Computed values

At the PET-MAD-S 1.6 (machine-learned potential) level, TaSnS2 (space group P63/mmc) (+2% biaxial strain in the (0001) plane) shows an energy relative to the unstrained cell of 9.870 meV/atom and a mean in-plane stress, positive in tension of 3.655 GPa. At the PET-MAD-S 1.6 (machine-learned potential) level, Ta3WC4 (space group C2/c) (uniaxially strained by +1.6% along [100]) shows a volume of 11.0 Å³ per atom. According to PBEsol, Hf4C3Si (space group P63/mmc) has a computed band gap of 0.00 eV. According to LDA, epsilon-Ti2N (space group P42/mnm) has a volume of 11.8 Å³ per atom. Measurements on Ti2N (P42/mnm) find a volume of 12.37 Å³/atom (diffraction). According to r2SCAN, ordered HgTe0.5S0.5 (space group P4/mmm) has a computed band gap of 0.00 eV. According to HSE06, MgTiO3 (space group C2/m) has a computed smallest direct gap of 5.589 eV. In experiments on MgTiO3 (R-3), the band gap is 3.7 eV (298 K). According to PBEsol, Ni2SO (space group P4/mmm) (remark: doubtful) has a density of states within about 0.2 eV of the Fermi level of 0.811 states/eV per atom and a mean Fermi velocity of 4.752 10⁵ m/s. According to PBEsol, MnP-type MnAs (remark: not the ground state; doubtful: it includes the strain energy of another functional's geometry) has an energy of formation of -0.20 eV per atom. In the lab, MnAs (kaneite, P63/mmc) shows a formation enthalpy of -57.3 kJ/mol (single crystal, 298.15 K). At the r²SCAN+rVV10 level, Cs2BiPb3 (space group R-3m) (remark: doubtful) shows a density of states within about 0.2 eV of the Fermi level of 0.523 states/eV per atom. According to MACE-MPA-0 (machine-learned potential), FeB-type HfSi (uniaxially strained by -1% along [100]) has a volume of 16.9 Å³ per atom. Experiment gives unstrained HfSi (Pnma) a volume of 16.97 Å³/atom (diffraction). At the LDA level, MgGeN2 (space group R3m) shows an elastic constant C33 of 319.3 GPa and an elastic constant C44 of 55.30 GPa. According to rev-vdW-DF2, PdSe2O5 (space group C2/c) ((010)-plane biaxial strain: -1%) has a lattice constant a of 12.00 Å, a lattice constant b of 5.692 Å, a lattice constant c of 7.014 Å, a density of 5.009 g/cm³, a mean distance to the nearest neighbour of 1.774 Å and a shortest distance from Se to its first shell of neighbours of 1.717 Å. In the lab, PdSe2O5 (C2/c) shows a = 12.198, b = 5.55, c = 7.2 Å (193 K, X-ray diffraction, on the paper's own axes). At the TPSS level, Cs6CoZnCl10 (space group I-42m) shows a largest spin moment on one atom of 2.398 μB. According to PBEsol, delta1-MoN ((10-10)-plane biaxial strain: -2%) has a lattice constant c of 2.769 Å, a density of 9.468 g/cm³, a mean distance to the nearest neighbour of 2.137 Å, a shortest distance from N to its first shell of neighbours of 2.137 Å, a longest distance from N to its first shell of neighbours of 2.160 Å and a strain normal to the (10-10) plane of 1.433 %. Experiment gives unstrained MoN (WC type, P-6m2) a = 2.86, c = 2.804 Å. Experiment gives unstrained MoN (hexagonal) a density of 9.2 g/cm³ (298 K). According to MACE-MPA-0 (machine-learned potential), Pb2SnTiO6 (space group I4/m) (remark: without LO-TO splitting) has a top optical phonon of 714 cm⁻¹. At the PBE level, ordered Zr0.5Ti0.5Br1.5Cl1.5 (space group P31m) (remark: doubtful: it includes the strain energy of another functional's geometry) shows an energy of formation of -1.59 eV per atom. At the MACE-MPA-0 (machine-learned potential) level, NbMo (space group Pm-3m) shows a shear modulus (Hill average) of 70.80 GPa, a Young's modulus (Hill average) of 194.4 GPa, an energy relative to the R-3m structure of -359.8 meV/atom, a Poisson's ratio (Hill average) of 0.373, a longitudinal speed of sound in a polycrystal of 6.130 km/s and a transverse speed of sound in a polycrystal of 2.763 km/s. According to RPBE, ordered Ga1.5Al0.5O3 (space group Cm) ((100)-plane biaxial strain: +1%) has a hole mass (harmonic mean over directions) of 3.584 m_e. At the PBE level, GaN (space group P-6m2) (at 10 gigapascals) (remark: doubtful: it includes the strain energy of another functional's geometry) shows an enthalpy relative to the P63/mmc structure of 638.7 meV/atom. According to TPSS, ordered NaTa0.5Nb0.5O3 (space group R3) (remark: doubtful) has a hole mass (harmonic mean over directions) of 3.114 m_e. At the optB88-vdW level, NbWS3Se (space group P3m1) (-1% biaxial strain in the (0001) plane) shows a density of states within about 0.2 eV of the Fermi level of 0.458 states/eV per atom. At the r2SCAN level, cubic SrHfO3 (space group Pm-3m) shows a bulk modulus of 180 GPa. According to PBE, Ta3VS10 (space group P4mm) (at 3 GPa) has a lattice constant a of 6.391 Å, a lattice constant c of 10.75 Å, a density of 3.460 g/cm³, a mean distance to the nearest neighbour of 2.252 Å, a shortest distance from Ta to its first shell of neighbours of 2.207 Å and a longest distance from Ta to its first shell of neighbours of 2.339 Å. According to PBEsol, Fe2IrPt3Ni2 (space group Pmmm) has a net moment of 1.18 μB per atom.